DFT results

[PBEsol] Ge₃Si₂C (Imm2, no. 44): calculated bandgap = 0.00 eV
[PBE] ordered PbS₀.₈Se₀.₂ (C2/m, no. 12): lattice constant a = 14.18 angstrom, lattice constant b = 4.277 angstrom, c = 10.48 angstrom, ρ_calc = 7.459 g cm⁻³, mean nearest-neighbour distance = 3.005 angstrom, β (conventional cell) = 119.5 °
[PET-OMat-S (machine-learned potential)] W₂TaSi₆(001) surface (Fmmm, no. 69), 6.9 Å thin film: surface formation energy = 1.99 J m⁻²
[SevenNet-l3i5 (machine-learned potential)] fluorite-type CuAl₂(110) surface, 10.1 Å thin film: surface formation energy = 1.21 J m⁻²
[PET-OMAD-S+D3(BJ) (machine-learned potential)] silver copper sulfide (Cmcm, no. 63): E_form = -0.10 eV atom⁻¹
[MACE-MPA-0 (machine-learned potential)] Ti₂CN (R3̄m, no. 166), neutral missing C atom, 28 atoms per supercell, pure elements as reference: E_form = 1.15 eV
[PBE] zinc-blende boron phosphide (F4̄3m, no. 216), Ge dopant on a P site, 1 out of 27 (remark: doubtful: it includes the strain energy of another functional's geometry): substitution energy = 2.32 eV
[PBEsol] ordered Sn₀.₅Ge₀.₅Te(010) surface (Cm, no. 8), 8.6 Å thin film: surface formation energy = 0.32 J m⁻²
[r²SCAN] WMoPb₄O₁₀ (Cm, no. 8): mean atomic volume = 17.3 Å³ per atom
[optB88-vdW] WMo3Te8 (Imm2), neutral Mo vacancy (site 1 of 2), 24-atom cell, from the pure elements (remark: doubtful: it includes the strain energy of another functional's geometry): E_form = 2.49 eV
[PBEsol] LaMg4Si3 (P4/mmm), Bi substituting for Si (8-fold site), 1 in 12: near-Fermi-level density of states (DOS, window half-width ≈ 0.4 eV) = 0.334 states/eV per atom
[SevenNet-0 (machine-learned potential)] platinum (Fm3̄m, no. 225): polycrystalline longitudinal sound velocity = 3.907 km/s, polycrystalline transverse sound velocity = 1.512 km/s, Debye temperature from elastic constants = 203.7 K [measured: longitudinal speed of sound 3.96 km/s (298 K), transverse speed of sound 1730 m/s (293 K), Debye temperature 240 K (calorimetric, low-temperature limit)]